Computed values

Within r2SCAN, CaPb2O3 (Pnma) is found to have a compression modulus of 28 GPa.

Within r2SCAN, Mn2Fe5Al (No. 123) is found to have a max. atomic moment of 3.71 Bohr magnetons, a volume magnetization μ0M of 1.30 T and a magnitude of the spin polarization at the Fermi level of 61 %.

the gamma-molybdenum monocarbide(10-10) surface was studied in the study of adsorption in HSE06 (starting from r2SCAN's structures), where its ΔE_ads(CO) at the HSE06 level equals -2.453 eV.

Ca2(Se2O5)(SeO3) (P-1) was studied in r2SCAN+rVV10, where its total magnetic moment per atom equals 0.0 Bohr magnetons per atom.

PbCd2Cl6 (No. 162) was studied in a hybrid's calculation of manganese's light (HSE06 ΔSCF on r2SCAN+U's structure, scaled to measurement), where its Eem(Mn²⁺) equals 1.996 eV.

Within r2SCAN, Rh2O3(II)-type indium oxide is found to have a compression modulus of 183 GPa. Measurements on In2O3 (cubic, Ia-3) find a bulk modulus of 194.24 GPa.

Within r2SCAN+U, Cs7Fe4F15 (P21/c) is found to have a volume of 20 Å³ per atom. When it is measured, the volume is 19.86 Å³/atom (diffraction).

Sc11Nb3O24 (No. 1) was studied in r2SCAN+rVV10, where its total magnetic moment per atom equals 0.0 Bohr magnetons per atom.

Within r2SCAN+rVV10, the HgInAlSe4(110) surface (No. 82) (remark: may be polar) is found to have an E_surf of 0.6 J m⁻².

Within r2SCAN+rVV10, GaSiSb (P-3m1) is found to have a formation enthalpy of 0.0 eV per atom.

the Ti2VO4(210) surface (No. 43) was studied in r2SCAN+U+rVV10, where its E_surf equals 1.7 J m⁻².

The (010) surface of Cu6ZnAl3 (P21/m) was studied in the study of adsorption in HSE06+D4 (starting from r2SCAN's structures), where its chlorine adsorption energy E_ads at the HSE06-D4 level equals -1.203 eV.

Within DD-RSH-CAM, as a correction to r2SCAN+rVV10, the (001) surface of Ag2CdSiSe3S (Cm) is found to have an ionisation energy (DD-RSH-CAM) of 5.60 eV and a DD-RSH-CAM electron affinity of 3.60 eV.

Within PBEsol ΔSCF, scaled to measurement, Lu4Hf3O12 (No. 2) (site: Lu3) is found to have an estimated energy of the first Ce³⁺ 4f–5d absorption band of 2.85 eV.

Within r2SCAN, the dihafnium nitride(111) surface (No. 58) is found to have an E_surf of 2.2 J m⁻².

Within r2SCAN, Zr6PtSn (Pm-3) is found to have a total magnetic moment per atom of 0.0 Bohr magnetons per atom.